Relaxed structures from a DFT study of Cu on C's site in Si2CN4 (Aea2)

They can include metastable forms and reference structures, such as a clean host or a free molecule. Learned potentials proposed many of the starting structures, and made any amorphous part.

A periodic cell (C11CuN48Si24, charge +1, net moment 2 μB), relaxed in HSE06 with forces of up to 0.19 eV/Å left:
84
Lattice="10.9346 0 0 5.4673 -6.963 -7.2743 5.4673 6.963 -7.2743" pbc="T T T"
C 16.433 -0.013 -14.318
Cu 11.644 0.054 -13.464
N 13.084 1.019 -12.286
C 13.613 -0.059 -11.998
N 19.322 -1.199 -11.857
C 19.155 -0.011 -11.893
N 19.007 1.179 -11.879
N 14.02 -1.146 -11.767
Si 13.156 -4.177 -9.705
Si 7.681 -4.124 -9.699
Si 10.437 -2.83 -9.72
Si 15.845 -2.778 -9.735
Si 11.434 2.817 -9.713
Si 16.954 2.822 -9.709
Si 14.182 4.085 -9.727
Si 8.722 4.181 -9.701
N 10.818 -1.201 -9.488
N 16.089 -1.135 -9.488
C 10.948 -0.01 -9.505
C 16.378 0.026 -9.485
N 11.089 1.181 -9.49
N 16.65 1.19 -9.432
N 11.643 -3.806 -8.959
N 17.121 -3.633 -8.975
N 8.925 -3.18 -8.967
N 12.948 3.169 -8.959
N 15.694 3.746 -8.962
N 10.228 3.783 -8.952
N 14.373 -3.217 -8.948
N 7.506 3.228 -8.945
Si 11.481 -4.167 -7.283
Si 5.991 -3.837 -7.313
Si 8.786 -2.776 -7.304
Si 14.144 -2.776 -7.297
Si 7.704 2.827 -7.289
Si 13.11 2.811 -7.287
Si 15.865 4.018 -7.283
Si 10.413 4.148 -7.279
N 13.632 -1.19 -7.095
N 8.461 -1.145 -7.067
C 8.309 0.042 -7.084
C 13.584 0.007 -7.084
N 8.17 1.231 -7.053
N 11.086 -5.784 -7.002
N 13.525 1.201 -7.029
N 10.841 5.759 -7.024
N 5.481 -5.464 -6.924
N 5.748 5.452 -6.807
N 13.001 -3.815 -6.535
N 7.501 -3.658 -6.543
N 10.264 -3.195 -6.536
N 15.69 -2.96 -6.528
N 6.16 3.056 -6.527
N 11.601 3.145 -6.526
N 8.878 3.845 -6.525
N 14.341 3.78 -6.544
Si 7.604 -4.171 -4.91
Si 13.15 -4.158 -4.857
Si 10.39 -2.875 -4.855
Si 11.486 2.755 -4.854
Si 14.206 4.132 -4.857
Si 4.911 -2.757 -4.819
Si 6.021 2.798 -4.827
Si 8.777 4.127 -4.843
C 10.886 -0.056 -4.601
N 11.123 1.122 -4.599
N 10.636 -1.23 -4.549
C 5.495 0.008 -4.508
N 5.696 1.186 -4.507
N 5.301 -1.17 -4.447
N 6.125 -3.784 -4.124
N 11.638 -3.797 -4.11
N 8.897 -3.379 -4.102
N 3.406 -3.165 -4.1
N 13 3.141 -4.112
N 7.527 3.22 -4.098
N 10.27 3.734 -4.11
N 4.792 3.769 -4.119
N 8.382 -1.231 -2.285
C 8.211 -0.043 -2.281
N 2.918 -1.145 -2.187
C 2.69 0.03 -2.16
N 8.038 1.145 -2.236
N 2.447 1.204 -2.065

A periodic cell (C11CuN48Si24, charge -1, net moment 2 μB), relaxed in HSE06:
84
Lattice="10.9346 0 0 5.4673 -6.963 -7.2743 5.4673 6.963 -7.2743" pbc="T T T"
C 16.397 -0.03 -14.341
Cu 11.365 0.174 -13.951
N 19.255 -1.265 -11.916
C 19.111 -0.076 -11.913
N 18.964 1.114 -11.858
N 13.874 -1.147 -11.795
C 13.773 0.058 -11.776
N 13.688 1.25 -11.695
Si 10.432 -2.824 -9.76
Si 14.126 4.045 -9.763
Si 13.119 -4.212 -9.727
Si 7.689 -4.121 -9.657
Si 15.847 -2.88 -9.682
N 10.941 -1.213 -9.665
Si 16.895 2.747 -9.705
Si 11.392 2.825 -9.736
Si 8.666 4.155 -9.704
C 10.953 -0.013 -9.614
N 10.972 1.185 -9.53
N 16.164 -1.244 -9.396
C 16.417 -0.072 -9.432
N 16.688 1.093 -9.408
N 11.61 -3.822 -8.969
N 14.341 -3.276 -8.95
N 8.911 -3.086 -8.98
N 12.892 3.134 -8.953
N 15.61 3.618 -8.975
N 17.095 -3.792 -8.905
N 7.445 3.213 -8.944
N 10.173 3.772 -8.942
Si 11.439 -4.181 -7.291
Si 14.134 -2.877 -7.291
Si 8.88 -2.558 -7.327
N 9.017 -0.865 -7.335
Si 13.04 2.735 -7.293
Si 7.637 2.891 -7.267
Si 15.777 4.024 -7.311
Si 10.372 4.136 -7.27
Si 6.14 -3.821 -7.177
C 8.521 0.21 -7.156
N 10.988 -5.797 -7.05
N 13.583 -1.289 -7.111
C 13.484 -0.096 -7.111
N 13.367 1.095 -7.067
N 16.185 5.63 -7.095
N 10.878 5.734 -7.036
N 8.063 1.295 -6.939
N 12.972 -3.907 -6.537
N 10.285 -3.17 -6.534
N 7.538 -3.099 -6.489
N 15.653 -3.068 -6.531
N 6.106 3.128 -6.534
N 11.542 3.108 -6.512
N 14.283 3.635 -6.528
N 8.839 3.887 -6.517
N 6.453 -5.207 -6.252
Si 7.512 -4.214 -5.05
Si 5.994 2.79 -4.864
Si 14.157 4.061 -4.873
Si 13.096 -4.226 -4.849
Si 10.342 -2.891 -4.831
Si 4.849 -2.791 -4.832
Si 11.423 2.749 -4.827
Si 8.715 4.194 -4.823
C 10.917 -0.074 -4.57
C 5.397 0.006 -4.577
N 11.052 1.122 -4.553
N 5.725 1.157 -4.562
N 10.788 -1.265 -4.533
N 5.059 -1.14 -4.535
N 11.573 -3.886 -4.111
N 6.109 -3.68 -4.086
N 3.344 -3.218 -4.096
N 8.818 -3.226 -4.149
N 12.94 3.126 -4.076
N 7.49 3.204 -4.109
N 4.739 3.708 -4.131
N 10.221 3.741 -4.086
N 8.349 -1.264 -2.167
N 2.855 -1.163 -2.205
C 8.171 -0.081 -2.232
C 2.752 0.031 -2.181
N 7.995 1.11 -2.247
N 2.663 1.228 -2.109

A periodic cell (C11CuN48Si24, charge +1), relaxed in DD-RSH-CAM with forces of up to 0.11 eV/Å left:
84
Lattice="10.9346 0 0 5.4673 -6.963 -7.2743 5.4673 6.963 -7.2743" pbc="T T T"
C 16.409 -0.002 -14.336
Cu 10.954 0.009 -13.307
N 19.453 -1.169 -12.038
C 13.666 0.011 -11.955
C 19.158 -0.013 -11.954
N 13.376 1.169 -12.043
N 13.923 -1.146 -11.843
N 18.894 1.143 -11.844
Si 13.159 -4.191 -9.697
Si 7.73 -4.096 -9.717
Si 10.448 -2.818 -9.7
Si 15.873 -2.801 -9.716
Si 11.44 2.812 -9.699
Si 16.951 2.805 -9.715
Si 14.158 4.095 -9.716
Si 8.728 4.189 -9.698
N 10.837 -1.189 -9.526
N 16.155 -1.161 -9.464
C 10.944 -0.002 -9.536
C 16.409 0.003 -9.485
N 11.05 1.184 -9.517
N 16.662 1.166 -9.457
N 17.166 -3.671 -8.977
N 15.658 3.678 -8.98
N 11.659 -3.783 -8.938
N 14.398 -3.263 -8.941
N 8.94 -3.142 -8.941
N 12.949 3.137 -8.944
N 7.492 3.262 -8.941
N 10.23 3.783 -8.941
Si 11.453 -4.16 -7.271
Si 6.123 -4.026 -7.34
Si 14.172 -2.913 -7.287
Si 8.802 -2.709 -7.287
Si 13.09 2.709 -7.288
Si 7.716 2.911 -7.288
Si 15.764 4.022 -7.341
Si 10.435 4.154 -7.272
N 8.466 -1.06 -7.092
C 13.7 -0.1 -7.078
C 8.19 0.099 -7.08
N 13.424 1.059 -7.093
N 11.048 -5.778 -7.037
N 13.988 -1.26 -7.023
N 7.902 1.259 -7.027
N 10.836 5.774 -7.041
N 5.032 -5.062 -6.673
N 5.918 5.061 -6.669
N 12.961 -3.818 -6.506
N 7.557 -3.641 -6.537
N 10.273 -3.15 -6.521
N 11.616 3.146 -6.521
N 14.33 3.642 -6.533
N 8.927 3.816 -6.507
N 15.657 -3.424 -6.45
N 6.233 3.417 -6.447
Si 7.661 -4.123 -4.881
Si 14.228 4.121 -4.877
Si 13.133 -4.175 -4.834
Si 4.933 -2.839 -4.806
Si 10.413 -2.807 -4.842
N 5.283 -1.184 -4.818
C 5.477 -0.005 -4.818
N 5.671 1.174 -4.819
Si 6.021 2.83 -4.804
Si 11.473 2.806 -4.841
Si 8.754 4.172 -4.835
N 10.729 -1.173 -4.573
C 10.944 -0.001 -4.595
N 11.158 1.171 -4.571
N 11.633 -3.768 -4.097
N 6.186 -3.721 -4.071
N 3.43 -3.212 -4.078
N 8.9 -3.223 -4.105
N 7.526 3.207 -4.078
N 12.986 3.222 -4.106
N 4.767 3.712 -4.07
N 10.253 3.768 -4.097
N 2.979 -1.117 -2.257
N 7.972 1.115 -2.26
C 8.191 -0.054 -2.22
C 2.761 0.053 -2.221
N 8.404 -1.229 -2.139
N 2.546 1.227 -2.145

A periodic cell (C11CuN48Si24, net moment 1 μB), relaxed in DD-RSH-CAM with forces of up to 0.26 eV/Å left:
84
Lattice="10.9346 0 0 5.4673 -6.963 -7.2743 5.4673 6.963 -7.2743" pbc="T T T"
C 16.414 -0.007 -14.345
Cu 11.665 0.131 -13.461
N 13.15 1.071 -12.203
C 13.637 -0.033 -11.976
N 19.346 -1.189 -11.922
C 19.145 -0.014 -11.927
N 18.946 1.162 -11.882
N 13.966 -1.157 -11.837
Si 13.165 -4.167 -9.687
Si 7.679 -4.118 -9.69
Si 10.436 -2.832 -9.708
Si 15.869 -2.794 -9.706
Si 11.44 2.826 -9.702
Si 16.941 2.822 -9.692
Si 14.2 4.109 -9.689
Si 8.714 4.167 -9.691
N 10.789 -1.186 -9.519
N 16.117 -1.141 -9.523
C 10.945 -0.005 -9.53
C 16.389 0.017 -9.516
N 11.112 1.177 -9.52
N 16.647 1.178 -9.477
N 17.145 -3.634 -8.951
N 11.661 -3.772 -8.934
N 8.939 -3.204 -8.945
N 14.382 -3.209 -8.935
N 7.496 3.224 -8.927
N 12.942 3.197 -8.945
N 15.686 3.709 -8.928
N 10.216 3.764 -8.933
Si 11.49 -4.158 -7.269
Si 5.964 -3.983 -7.286
Si 8.773 -2.801 -7.284
Si 14.183 -2.794 -7.274
Si 7.685 2.799 -7.273
Si 13.113 2.815 -7.278
Si 10.398 4.147 -7.268
Si 15.901 4.047 -7.245
N 16.258 -5.515 -7.107
N 8.504 -1.157 -7.076
N 13.715 -1.184 -7.105
C 8.324 0.018 -7.111
C 13.573 -0.004 -7.107
N 8.165 1.196 -7.107
N 13.411 1.174 -7.073
N 11.152 -5.798 -7.047
N 10.727 5.786 -7.045
N 5.65 5.496 -6.825
N 12.992 -3.781 -6.511
N 7.499 -3.66 -6.523
N 10.253 -3.229 -6.509
N 15.707 -2.998 -6.504
N 6.163 3.015 -6.51
N 11.618 3.201 -6.507
N 14.361 3.715 -6.523
N 8.884 3.79 -6.507
Si 7.624 -4.121 -4.889
Si 14.222 4.13 -4.864
Si 13.147 -4.161 -4.844
Si 10.404 -2.852 -4.841
Si 4.915 -2.765 -4.82
Si 6.019 2.782 -4.824
Si 11.48 2.791 -4.843
Si 8.76 4.11 -4.836
N 10.694 -1.2 -4.614
C 10.913 -0.026 -4.641
N 11.126 1.148 -4.632
N 5.256 -1.163 -4.457
C 5.481 0.003 -4.494
N 5.709 1.169 -4.466
N 11.643 -3.772 -4.087
N 6.145 -3.748 -4.097
N 8.905 -3.311 -4.08
N 3.423 -3.2 -4.079
N 7.513 3.224 -4.075
N 12.988 3.182 -4.097
N 4.784 3.737 -4.093
N 10.25 3.739 -4.088
C 8.232 -0.024 -2.253
N 8.028 1.15 -2.253
N 8.422 -1.203 -2.234
N 2.921 -1.149 -2.216
C 2.7 0.021 -2.202
N 2.48 1.194 -2.138

A periodic cell (C11CuN48Si24, charge -2, net moment 1 μB), relaxed in DD-RSH-CAM with forces of up to 0.19 eV/Å left:
84
Lattice="10.9346 0 0 5.4673 -6.963 -7.2743 5.4673 6.963 -7.2743" pbc="T T T"
C 16.405 -0.012 -14.35
Cu 11.358 0.214 -13.91
N 19.249 -1.226 -11.884
C 19.118 -0.043 -11.923
N 18.973 1.143 -11.901
N 13.954 -1.15 -11.823
C 13.725 0.03 -11.71
N 13.516 1.187 -11.556
Si 14.144 4.044 -9.764
Si 13.131 -4.202 -9.715
Si 7.698 -4.085 -9.656
Si 15.859 -2.853 -9.672
Si 10.44 -2.806 -9.743
N 10.919 -1.184 -9.65
Si 11.41 2.843 -9.725
Si 16.887 2.795 -9.685
Si 8.681 4.176 -9.69
C 10.956 0.009 -9.599
N 16.137 -1.197 -9.453
C 16.41 -0.035 -9.479
N 16.695 1.119 -9.461
N 10.997 1.198 -9.52
N 15.614 3.656 -8.956
N 11.632 -3.784 -8.95
N 17.131 -3.716 -8.891
N 14.361 -3.273 -8.937
N 8.931 -3.089 -8.949
N 12.893 3.18 -8.931
N 7.446 3.256 -8.935
N 10.178 3.77 -8.924
Si 11.46 -4.155 -7.279
Si 14.165 -2.848 -7.284
Si 8.875 -2.527 -7.3
N 9.056 -0.836 -7.347
Si 13.069 2.774 -7.278
Si 7.619 2.906 -7.26
Si 10.373 4.14 -7.256
Si 15.794 4.196 -7.279
Si 6.198 -3.76 -7.157
C 8.53 0.222 -7.197
N 11.071 -5.79 -7.053
N 13.66 -1.243 -7.143
C 13.509 -0.063 -7.14
N 13.337 1.112 -7.1
N 10.807 5.767 -7.058
N 15.96 5.765 -7.074
N 8.037 1.289 -7.021
N 12.976 -3.834 -6.517
N 10.28 -3.177 -6.526
N 15.665 -3.071 -6.509
N 6.111 3.161 -6.533
N 11.568 3.153 -6.495
N 14.308 3.626 -6.499
N 8.857 3.847 -6.498
N 7.525 -2.954 -6.431
N 6.598 -5.142 -6.31
Si 7.5 -4.228 -5.055
Si 5.991 2.825 -4.876
Si 14.176 4.102 -4.876
Si 13.113 -4.187 -4.839
Si 10.343 -2.892 -4.829
Si 4.872 -2.767 -4.822
Si 11.448 2.767 -4.82
Si 8.727 4.184 -4.813
N 10.709 -1.233 -4.575
C 10.917 -0.062 -4.605
C 5.403 0.033 -4.597
N 11.13 1.117 -4.596
N 5.699 1.185 -4.592
N 5.091 -1.113 -4.547
N 11.603 -3.828 -4.092
N 6.118 -3.66 -4.07
N 8.851 -3.314 -4.137
N 3.368 -3.197 -4.079
N 7.488 3.218 -4.093
N 12.946 3.184 -4.063
N 4.743 3.725 -4.105
N 10.222 3.708 -4.06
N 8.302 -1.247 -2.346
C 8.157 -0.071 -2.3
N 2.905 -1.132 -2.199
C 2.756 0.052 -2.202
N 7.99 1.119 -2.239
N 2.621 1.237 -2.165

A periodic cell (C11CuN48Si24, charge +1, net moment 2 μB), relaxed in DD-RSH-CAM:
84
Lattice="10.9346 0 0 5.4673 -6.963 -7.2743 5.4673 6.963 -7.2743" pbc="T T T"
C 16.411 -0.01 -14.349
Cu 11.734 -0.01 -13.284
N 13.14 1.057 -12.189
C 13.674 -0.029 -11.957
N 19.338 -1.197 -11.911
C 19.148 -0.02 -11.926
N 18.978 1.162 -11.903
N 13.995 -1.153 -11.836
Si 13.161 -4.171 -9.695
Si 7.683 -4.127 -9.7
Si 10.434 -2.841 -9.717
Si 15.849 -2.774 -9.733
Si 11.433 2.816 -9.702
Si 16.934 2.829 -9.696
Si 14.191 4.106 -9.693
Si 8.707 4.167 -9.69
N 10.784 -1.195 -9.525
N 16.101 -1.134 -9.518
C 10.938 -0.013 -9.533
C 16.37 0.027 -9.521
N 11.106 1.168 -9.53
N 16.622 1.186 -9.49
N 17.134 -3.607 -8.961
N 11.659 -3.78 -8.942
N 8.936 -3.212 -8.948
N 14.384 -3.218 -8.937
N 7.489 3.225 -8.93
N 12.936 3.193 -8.949
N 15.678 3.719 -8.931
N 10.213 3.764 -8.939
Si 11.49 -4.168 -7.276
Si 6.019 -3.785 -7.304
Si 8.809 -2.781 -7.295
Si 14.145 -2.786 -7.288
Si 7.681 2.803 -7.28
Si 13.101 2.808 -7.282
Si 10.395 4.147 -7.272
Si 15.876 4.037 -7.247
N 8.485 -1.154 -7.094
N 13.692 -1.188 -7.111
C 8.314 0.024 -7.115
C 13.565 -0.005 -7.111
N 8.156 1.201 -7.098
N 13.424 1.172 -7.074
N 11.136 -5.798 -7.047
N 5.702 -5.481 -6.975
N 10.738 5.781 -7.049
N 5.564 5.514 -6.804
N 12.992 -3.796 -6.514
N 7.513 -3.632 -6.512
N 10.264 -3.223 -6.513
N 15.679 -3.018 -6.507
N 6.163 3.04 -6.516
N 11.605 3.184 -6.516
N 14.343 3.714 -6.526
N 8.875 3.798 -6.515
Si 7.623 -4.118 -4.871
Si 11.482 2.775 -4.852
Si 14.212 4.123 -4.867
Si 13.142 -4.166 -4.841
Si 10.404 -2.852 -4.843
Si 4.9 -2.763 -4.808
Si 6.013 2.786 -4.833
Si 8.766 4.093 -4.846
N 10.668 -1.202 -4.61
C 10.905 -0.032 -4.637
N 11.133 1.138 -4.623
N 5.258 -1.164 -4.488
C 5.488 0.003 -4.522
N 5.725 1.165 -4.498
N 6.131 -3.762 -4.108
N 11.64 -3.773 -4.092
N 8.905 -3.321 -4.081
N 3.412 -3.195 -4.08
N 7.511 3.227 -4.083
N 12.984 3.173 -4.099
N 4.779 3.736 -4.101
N 10.252 3.731 -4.099
N 8.401 -1.206 -2.257
C 8.223 -0.027 -2.263
N 2.912 -1.147 -2.211
C 2.677 0.019 -2.189
N 8.049 1.153 -2.233
N 2.433 1.189 -2.107

A periodic cell (C11CuN48Si24, charge -1, net moment 2 μB), relaxed in DD-RSH-CAM:
84
Lattice="10.9346 0 0 5.4673 -6.963 -7.2743 5.4673 6.963 -7.2743" pbc="T T T"
C 16.391 -0.021 -14.355
Cu 11.423 0.169 -13.93
N 19.286 -1.242 -11.943
C 19.11 -0.063 -11.942
N 18.938 1.117 -11.904
N 13.862 -1.167 -11.836
C 13.749 0.031 -11.78
N 13.634 1.208 -11.687
Si 14.13 4.037 -9.758
Si 13.125 -4.212 -9.708
Si 7.681 -4.116 -9.651
Si 15.847 -2.871 -9.673
Si 10.429 -2.828 -9.745
N 10.884 -1.203 -9.657
Si 11.397 2.826 -9.728
Si 16.896 2.752 -9.703
Si 8.669 4.149 -9.692
C 10.948 -0.012 -9.608
C 16.41 -0.063 -9.473
N 16.698 1.091 -9.457
N 11.018 1.176 -9.538
N 16.135 -1.222 -9.444
N 11.624 -3.799 -8.953
N 8.922 -3.126 -8.957
N 15.603 3.594 -8.956
N 17.108 -3.749 -8.889
N 14.351 -3.283 -8.934
N 7.436 3.228 -8.93
N 12.881 3.169 -8.933
N 10.164 3.748 -8.924
Si 11.452 -4.168 -7.28
Si 14.149 -2.853 -7.282
Si 8.87 -2.575 -7.31
N 8.998 -0.886 -7.348
Si 13.037 2.75 -7.284
Si 7.639 2.869 -7.263
Si 15.785 3.98 -7.295
Si 10.363 4.136 -7.261
Si 6.156 -3.796 -7.157
C 8.509 0.185 -7.189
N 11.062 -5.801 -7.065
N 13.63 -1.254 -7.142
C 13.49 -0.074 -7.135
N 13.332 1.104 -7.092
N 16.216 5.57 -7.051
N 10.792 5.758 -7.056
N 8.055 1.268 -7.001
N 12.97 -3.853 -6.519
N 10.275 -3.191 -6.523
N 7.533 -3.06 -6.453
N 15.655 -3.055 -6.513
N 6.119 3.112 -6.512
N 11.556 3.151 -6.494
N 14.293 3.618 -6.509
N 8.845 3.841 -6.5
N 6.479 -5.176 -6.273
Si 7.495 -4.231 -5.059
Si 14.163 4.071 -4.862
Si 13.098 -4.205 -4.843
Si 10.334 -2.89 -4.828
Si 4.858 -2.791 -4.819
Si 5.992 2.778 -4.843
Si 11.428 2.758 -4.821
Si 8.712 4.17 -4.815
N 10.733 -1.242 -4.572
C 10.911 -0.066 -4.606
C 5.394 0.001 -4.571
N 5.708 1.149 -4.562
N 11.095 1.117 -4.592
N 5.069 -1.14 -4.524
N 11.588 -3.844 -4.095
N 6.114 -3.676 -4.071
N 8.831 -3.271 -4.13
N 3.357 -3.229 -4.077
N 7.485 3.195 -4.088
N 12.933 3.162 -4.061
N 4.738 3.7 -4.114
N 10.211 3.716 -4.067
N 8.393 -1.251 -2.2
N 2.879 -1.162 -2.208
C 8.187 -0.079 -2.244
C 2.733 0.022 -2.205
N 7.989 1.103 -2.241
N 2.586 1.205 -2.152

A periodic cell (C11CuN48Si24, charge -2, atomic moments summing to 0.8 μB), relaxed in r2SCAN with forces of up to 0.16 eV/Å left:
84
Lattice="10.9346 0 0 5.4673 -6.963 -7.2743 5.4673 6.963 -7.2743" pbc="T T T"
C 16.382 0.025 -14.32
Cu 10.533 -0.234 -13.973
C 13.665 0.041 -11.898
N 13.571 1.242 -11.871
N 13.772 -1.161 -11.845
N 18.854 1.143 -11.769
C 19.112 -0.042 -11.638
N 19.329 -1.208 -11.438
Si 7.739 -4.03 -9.789
Si 13.182 -4.188 -9.703
Si 10.466 -2.835 -9.734
Si 15.909 -2.786 -9.694
Si 11.431 2.796 -9.748
Si 16.946 2.875 -9.681
Si 14.163 4.081 -9.655
Si 8.752 4.212 -9.736
C 10.904 -0.008 -9.586
N 10.873 1.2 -9.636
N 10.932 -1.211 -9.485
N 16.113 -1.124 -9.397
C 16.39 0.049 -9.432
N 16.649 1.228 -9.401
N 17.178 -3.687 -8.984
N 14.409 -3.247 -8.953
N 12.961 3.024 -8.971
N 7.525 3.277 -8.959
N 10.263 3.82 -8.971
N 11.678 -3.797 -8.94
N 8.964 -3.134 -8.945
N 15.687 3.769 -8.907
Si 6.102 -4.226 -7.317
Si 11.479 -4.137 -7.265
Si 14.248 -2.94 -7.268
Si 8.795 -2.756 -7.285
N 12.755 0.791 -7.332
Si 13.009 2.487 -7.305
Si 7.71 2.888 -7.295
Si 10.429 4.165 -7.291
N 6.011 -5.864 -7.238
C 13.321 -0.263 -7.161
Si 15.654 3.802 -7.166
C 8.337 0.084 -7.105
N 8.235 1.285 -7.118
N 10.96 -5.732 -7.016
N 8.456 -1.114 -7.039
N 10.859 5.784 -7.017
N 13.853 -1.325 -6.948
N 15.767 -3.243 -6.554
N 13.013 -3.899 -6.517
N 7.575 -3.678 -6.52
N 10.314 -3.097 -6.512
N 6.205 3.119 -6.53
N 11.594 3.158 -6.546
N 8.899 3.881 -6.534
N 14.377 2.899 -6.444
N 15.176 5.191 -6.336
Si 14.364 4.246 -5.054
Si 7.706 -4.095 -4.872
Si 4.949 -2.852 -4.899
Si 13.141 -4.205 -4.82
Si 10.426 -2.748 -4.823
Si 6.063 2.776 -4.847
Si 11.524 2.913 -4.842
Si 8.751 4.193 -4.846
N 5.251 -1.213 -4.632
C 5.541 -0.044 -4.636
C 10.948 0.086 -4.564
N 5.851 1.117 -4.579
N 10.77 -1.112 -4.547
N 11.121 1.277 -4.523
N 13.023 3.325 -4.163
N 6.191 -3.752 -4.12
N 11.636 -3.726 -4.082
N 3.444 -3.214 -4.118
N 8.914 -3.146 -4.077
N 7.582 3.163 -4.102
N 4.826 3.676 -4.084
N 10.28 3.88 -4.113
N 2.712 1.286 -2.375
C 2.815 0.091 -2.319
N 2.951 -1.113 -2.242
C 8.137 -0.071 -2.175
N 8.042 1.133 -2.168
N 8.203 -1.275 -2.136
